DFT results

We ran r²SCAN+rVV10 on VWN₂Se₂ [P4/mmm] (-3% biaxial strain in the (001) plane) and found that its calculated band gap is 0.0 eV. We ran r²SCAN+rVV10 on VPdTe₂S₂ [P2/m] and found that its calculated band gap is 0.0 eV. When Hg₃PO₄Cl [P2₁3] is calculated with DFT (PBEsol), the calculated band gap is 2.5 eV. When ScLuO₃ [P3m1] (+2.4% biaxial strain in the (0001) plane) is calculated with HSE06 hybrid DFT, the calculated band gap is 5.4 eV. When SiO2 [I41/amd] (+4.5% biaxial strain in the (100) plane, other dimensions held) is calculated with HSE06@PBE, the calculated band gap is 6.9 eV. Measurements on unstrained SiO2 (amorphous, fused silica) find a band gap of 9.0 eV (298 K). We ran HSE06@PBE on WMoSe₂Te₂ [P-6m2] (+1.5% uniaxial strain along [1-100]) and found that its calculated band gap is 1.1 eV. When hexagonal BN (at 1.5 GPa) is calculated with rev-vdW-DF2, the calculated band gap is 3.3 eV. In experiments on BN (hexagonal, P63/mmc) at ambient pressure, the band gap is 5.95 eV. We ran HSE06@PBE on YNbO₄ [P2/c] (started as Pc) and found that its calculated band gap is 5.4 eV. As measured, YNbO4 (C2/c) has an optical gap of 4.3 eV (luminescence excitation spectrum). When hcp Ir (+1% biaxial strain in the (0001) plane) is calculated with DFT (PBEsol), the calculated band gap is 0.0 eV. When unstrained Ir (phase not stated) is measured, the band gap is 0 eV (metallic, no gap). We ran HSE06 hybrid DFT on BaSc₂Si₂ [P4mm] and found that its calculated band gap is 1.2 eV. When In₃AlGaAs₅ [Cm] (+1% uniaxial strain along [010]) is calculated with HSE06@PBE, the calculated band gap is 0.8 eV. We ran vdW-DF-C09 on InB₃N₄ [Imm2] (remark: doubtful: so small a gap may close between the k-points) and found that its calculated band gap is 0.1 eV. We ran LAK on Hf₅NbN₆ [C2/m] and found that its calculated band gap is 0.0 eV. When TiO2-II [Pbcn] is calculated with HSE06 hybrid DFT, the calculated band gap is 4.1 eV. As measured, TiO2 (Pbcn) has a band gap of 3.18 eV (powder, nanostructure, valence-loss EELS and UV-VIS diffuse reflectance). We ran GW (G0W0 from PBE) on AlB₃N₄ [P-6m2] (at 0.5 GPa) and found that its calculated band gap is 4.1 eV. When NaLiTaNbO₆ [R3] (+2% biaxial strain in the (10-10) plane, other dimensions held) is calculated with DFT-LDA, the calculated band gap is 3.1 eV. When ordered Sc₀.₅Al₀.₅N [P3m1] (-3% biaxial strain in the (0001) plane) is calculated with HSE06 hybrid DFT, the calculated band gap is 4.2 eV. We ran LAK on ordered Mg₀.₄Zn₀.₆Se [Cm] (on the lattice of Mg2Zn3S5) and found that its calculated band gap is 3.2 eV. We ran DFT (PBEsol) on CaMn₂Sb₂ [P-3m1] (-0.8% biaxial strain in the (0001) plane) and found that its calculated band gap is 0.0 eV. When LaCuHf2O6 [P4/mmm] (on the lattice of LaCuTi2O6) is calculated with r²SCAN+D3(BJ), the calculated band gap is 1.5 eV. We ran HSE06@PBE on Na₃Ba₃BiP₂ [P-6] (+3.6% shear strain between [0001] and [11-20]) and found that its calculated band gap is 1.1 eV. We ran HSE06 hybrid DFT on Sr₂TiN₂F₂ [I4/mmm] (at 10 GPa) and found that its calculated band gap is 1.1 eV. We ran r2SCAN meta-GGA on ordered Cd₀.₅Hg₀.₅Te [R3m] (remark: doubtful: the gap is so narrow that the bands may be crossed or inverted) and found that its calculated band gap is 0.1 eV. We ran optB86b-vdW on a sheet of Mo2SeTe3 (+0.75% biaxial strain in its plane) and found that its calculated band gap is 0.0 eV. We ran HSEsol on Tl₂MgZnH₆ [Fm-3m] (+1.6% biaxial strain in the (110) plane) (remark: doubtful: the step to a band edge, which was taken from another method's bands, may not hold here) and found that its calculated band gap is 1.4 eV. When cubic CsPbBr3 [Pm-3m] (-2.4% uniaxial strain along [110]) is calculated with DFT (PBE), the calculated band gap is 1.7 eV. We ran r2SCAN meta-GGA on MnBN₂ [P-6m2] and found that its calculated band gap is 0.0 eV. We ran HSE06+D3(BJ) on wurtzite AlSb (at 0.5 GPa) and found that its calculated band gap is 1.6 eV. When AlSb (F-43m) at ambient pressure is measured, the band gap is 1.58 eV (indirect). We ran HSE06@PBE on ordered In₀.₅Al₀.₅P [R3m] (on the lattice of GaAlP2) and found that its calculated band gap is 1.9 eV. As measured, In0.5Al0.5P (alloy, F-43m) has a smallest direct gap of 2.61 eV (film, 6e+17 carriers per cm³, p-type cladding layer in laser structure, photoreflectance). When SiCO₄ [C222₁] (at 5 GPa) is calculated with PBE0@PBE, the calculated band gap is 9.4 eV. We ran r2SCAN meta-GGA on ordered Cd₀.₅Zn₀.₅O [Pmc2₁] and found that its calculated band gap is 0.5 eV. We ran DFT (PBEsol) on Zr₂GeSiO₈ [I-4] (-3% biaxial strain in the (001) plane) and found that its calculated band gap is 4.3 eV.